A neutral N vacancy (VN) in Nb6CN2 (P-3m1) (36-atom cell) was studied in DFT (r2SCAN), where its density of states N(E) averaged over approximately EF ± 0.4 eV equals 0.506 states/eV per atom.
Li2TaNbO6 (Amm2) was studied in HSE06@PBE, where its calculated largest gap near EF equals 5.353 eV and its calculated HOMO-LUMO gap equals 5.353 eV.
When YAlGe (Cmcm) is measured, a = 4.05, b = 10.44, c = 5.765 Å (diffraction, on the paper's own axes). the yttrium aluminum germanide YAlGe (Cmcm) was studied in DFT (PBE), where its lattice constant a equals 4.070 Å, its lattice parameter b equals 10.46 Å, its c equals 5.781 Å, its D_calc equals 5.088 g/cm^3, its mean nearest-neighbour (NN) spacing equals 2.804 Å and its smallest interatomic separation equals 2.731 Å.
Within DFT-LDA, Si2CGe(100) (Pmn21) (5.0 Å film) is found to have an E_vac − EF of 5.0 eV.